Calculated properties

DFT-HSE06 run on SnCdCuAgTe4 [I-4] finished: calculated lowest direct bandgap = 0.61 eV, calculated electronic band gap E_g with SOC included = 0.37 eV
DFT-HSE06 run on In5CuTe8 [P-42m] finished: calculated lowest direct bandgap = 1.08 eV, calculated electronic band gap E_g with SOC included = 0.85 eV; vs experiment: In5CuTe8 (alloy, I-42m): band gap = 0.94 eV (UV-vis absorption)
HSEsol run on ZnCdHg2S4 [I-42m] finished: calculated lowest direct bandgap = 1.32 eV, calculated electronic band gap E_g with SOC included = 1.31 eV, ρ_calc = 6.29 g/cm³, energy relative to competing phases = 7 meV/atom
DFT-HSE06 run on HfCa6O8 [Fm-3m] finished: calculated lowest direct bandgap = 5.85 eV, calculated electronic band gap E_g with SOC included = 5.80 eV
DFT-HSE06 run on Sn2O3 [R-3] finished: calculated lowest direct bandgap = 3.47 eV
DFT-HSE06 run on Sc4YLa3O12 [Pm] finished: calculated lowest direct bandgap = 5.96 eV, calculated electronic band gap E_g with SOC included = 5.93 eV, ρ_calc = 5.60 g/cm³, energy relative to competing phases = 16 meV/atom
r²SCAN+rVV10 run on Bi2SrTe4 [R-3m] finished: calculated lowest direct bandgap = 0.91 eV
DFT-HSE06 run on TaBa2Li3N4 [C2/c] finished: calculated lowest direct bandgap = 3.54 eV, calculated electronic band gap E_g with SOC included = 3.41 eV
HSE06+D3 run on GaBeCuSe3 [Cm] finished: calculated lowest direct bandgap = 1.98 eV, calculated electronic band gap E_g with SOC included = 1.96 eV, ρ_calc = 5.39 g/cm³, energy relative to competing phases = 25 meV/atom
DFT-HSE06 run on MoScSr2O6 [P21/c] finished: calculated lowest direct bandgap = 1.29 eV
DFT-HSE06 run on AlGaZnO4 [Imma] finished: calculated lowest direct bandgap = 5.17 eV, calculated electronic band gap E_g with SOC included = 5.09 eV, ρ_calc = 5.43 g/cm³, energy relative to competing phases = 7 meV/atom
DFT-HSE06 run on Cd2MgSe2S [Cmc21] finished: calculated lowest direct bandgap = 2.46 eV, calculated electronic band gap E_g with SOC included = 2.37 eV
DFT-HSE06 run on CdAgAsO4 [Fdd2] finished: calculated lowest direct bandgap = 2.32 eV
DFT-HSE06 run on Mo2InRbO8 [P-3m1] finished: calculated lowest direct bandgap = 5.85 eV, ρ_calc = 3.72 g/cm³, energy relative to competing phases = -52 meV/atom
DFT-HSE06 run on ZrSr4N4 [P-1] finished: calculated lowest direct bandgap = 1.87 eV, calculated electronic band gap E_g with SOC included = 1.77 eV, ρ_calc = 4.67 g/cm³, energy relative to competing phases = -40 meV/atom
HSE06+D3 run on GaCdSbTe [R3m] finished: calculated lowest direct bandgap = 0.87 eV, calculated electronic band gap E_g with SOC included = 0.59 eV, ρ_calc = 5.91 g/cm³, energy relative to competing phases = 43 meV/atom
r²SCAN0 run on CuTaO3 [C2/m] finished: calculated lowest direct bandgap = 3.99 eV, ρ_calc = 7.10 g/cm³, energy relative to competing phases = 44 meV/atom; vs experiment: CuTaO3 (R-3c): band gap = 2.23 eV (powder, diffuse reflectance)
DFT-HSE06 run on NaAlS2O8 [C2/m] finished: calculated lowest direct bandgap = 8.19 eV
DFT-r2SCAN run on ilmenite SnCdO3 finished: calculated lowest direct bandgap = 1.90 eV; vs experiment: band gap = 3.07 eV (ilmenite)
DFT-HSE06 run on WCdMg2O6 [P-1] finished: calculated lowest direct bandgap = 4.20 eV, calculated electronic band gap E_g with SOC included = 4.10 eV, ρ_calc = 6.14 g/cm³, energy relative to competing phases = 47 meV/atom
DFT-HSE06 run on Ca5CdO6 [C2/m] finished: calculated lowest direct bandgap = 4.91 eV
DFT-HSE06 run on distorted-rutile NbO2 [I41/a] finished: calculated lowest direct bandgap = 1.60 eV, calculated electronic band gap E_g with SOC included = 1.45 eV, ρ_calc = 5.94 g/cm³, energy relative to competing phases = -11 meV/atom; vs experiment: band gap = 0.88 eV, density = 5.9 g/cm³ (single crystal, 293 K)
DFT-HSE06 run on gasparite-(La) (LaAsO4) finished: calculated lowest direct bandgap = 6.47 eV, calculated electronic band gap E_g with SOC included = 6.35 eV
r²SCANh run on wurtzite-stannite HgCu2SiS4 finished: calculated lowest direct bandgap = 1.45 eV, calculated electronic band gap E_g with SOC included = 1.45 eV, ρ_calc = 5.23 g/cm³, energy relative to competing phases = -23 meV/atom; vs experiment: density = 5.218 g/cm³ (wurtz-stannite, 300 K, X-ray)